Simulation summary

formula & symmetry & method & B$_{0}$ [GPa] & lab value \\
\hline
half-Heusler NiMgSb & - & DFT (r2SCAN) & 93 & - \\
SnGaLiSe$_{4}$ & I$\bar{4}$, tetragonal & r2SCAN+rVV10 & 29 & - \\
Na$_{2}$GeSe$_{3}$ & P2$_{1}$/c, monoclinic & r2SCAN+rVV10 & 20 & - \\
zinc blende magnesium sulfide & - & r2SCAN+rVV10 & 61 & MgS (Fm-3m): bulk modulus = 78.9 GPa (powder, high-pressure equation of state) \\
RuTi$_{3}$ & Immm, orthorhombic & DFT (r2SCAN) & 156 & - \\
CdAuLa & P$\bar{6}$2m, hexagonal & DFT (r2SCAN) & 74 & - \\
Cu$_{16}$Ni$_{47}$Y & I4/mmm, tetragonal & DFT (r2SCAN) & 196 & - \\
Zr4TiSiSb2 & I4/mcm & DFT (r2SCAN) & 127 & - \\
TiAl3-type Ga$_{3}$Ta & - & DFT (r2SCAN) & 143 & - \\
In$_{8}$Ag$_{16}$B$_{8}$SeS$_{31}$ & P1, triclinic & DFT (r2SCAN) & 73 & - \\
MgSc2O4 & Fd-3m & DFT (r2SCAN) & 156 & - \\
zinc phosphorus trisulfide & R$\bar{3}$, rhombohedral & r2SCAN+rVV10 & 36 & - \\
Sc$_{2}$Cu$_{2}$Ba$_{4}$O$_{9}$ & Fmmm, orthorhombic & DFT (r2SCAN) & 103 & - \\
PdNiSi & P$\bar{6}$2m, hexagonal & DFT (r2SCAN) & 205 & - \\
SnIn$_{2}$ZnO$_{6}$ & Ibca, orthorhombic & r2SCAN+rVV10 & 175 & - \\
SrGeO3 & P21/c & DFT (r2SCAN) & 74 & SrGeO3 (Pm-3m): bulk modulus = 203 GPa (powder, synchrotron X-ray diffraction at 22-55 GPa) \\